Calculated properties

CoNiO4, sheet, -1% uniaxial strain along a shortest lattice vector by HSE -> net magnetic moment 0.17 μB per atom
CrAgSe2 (No. 166) by GGA-PBE -> net magnetic moment 0.75 μB per atom [experiment: CrAgSe2 (hexagonal delafossite-type, polar R3m): saturation moment per atom = 0.7 μB (single crystal, in a saturating field, pulsed-field magnetization)]
CrBe2O4 (No. 55) by r²SCAN -> net magnetic moment 0.00 μB per atom
TiCrN2 (No. 194) by GGA-PBEsol -> net magnetic moment 0.48 μB per atom
K4Ni2VO6 (C2/m) by r²SCAN -> net magnetic moment 0.08 μB per atom
RuBiO3 (No. 160) by GGA-PBE -> net magnetic moment 0.18 μB per atom
RuNbO4 (Cmmm), +2.25% shear strain between [100] and [010] by LDA -> net magnetic moment 0.12 μB per atom
L12 FePd3, (001) plane strained biaxially by -1.2% by GGA-PBE -> net magnetic moment 1.07 μB per atom [experiment: unstrained FePd3 (Pm-3m): saturation moment per atom = 1.1 μB (magnetic induction)]
LuGdBr6, isolated sheet by r²SCAN -> net magnetic moment 0.88 μB per atom
AlFeBi2O6 (No. 146), (0001) plane strained biaxially by +3% by PBEsol0 (remark: not the ground state) -> net magnetic moment 0.50 μB per atom
CuMnVF6 (P42nm) by r²SCAN -> net magnetic moment 0.80 μB per atom
V2CdPb2O8 (No. 11) by PBE+U -> net magnetic moment 0.00 μB per atom
Fe4Cd4CO (No. 47), at the lattice parameters of Mn4Fe4CO by GGA-PBEsol -> net magnetic moment 0.75 μB per atom
Ir3Co7 (P3m1) by rev-vdW-DF2 -> net magnetic moment 1.15 μB per atom
TiMg7 (No. 187) by GGA-PBE -> net magnetic moment 0.18 μB per atom
Fe2CoPd2Ni3 (C2/m), +1.6% biaxial strain in the (010) plane by GGA-PBE -> net magnetic moment 1.26 μB per atom
CsNdTi2O6 (P4/mmm) by GGA-PBE -> net magnetic moment 0.30 μB per atom
CrWO4 (No. 113), ε_biax = +3% in the (110) plane, all other strains zero by GGA-PBEsol -> net magnetic moment 0.00 μB per atom
ReWS4 (No. 187), at a pressure of 4 GPa by LDA -> net magnetic moment 0.00 μB per atom
Co7Fe (No. 123), -1.5% [100] uniaxial strain by LDA -> net magnetic moment 1.62 μB per atom
CoK4Sb2 (No. 20) by GGA-PBE -> net magnetic moment 0.00 μB per atom
CrSBr (No. 59), -0.8% [001] uniaxial strain by rSCAN -> net magnetic moment 1.00 μB per atom [experiment: unstrained CrSBr (orthorhombic layered van der Waals, Pmmn): saturation moment per atom = 0.9167 μB (single crystal, in a saturating field, magnetization)]
C-type Gd2O3 by GGA-PBE -> net magnetic moment 2.80 μB per atom
SnMn2BaO6 (No. 123), at a pressure of 1.5 GPa by LDA -> net magnetic moment 0.59 μB per atom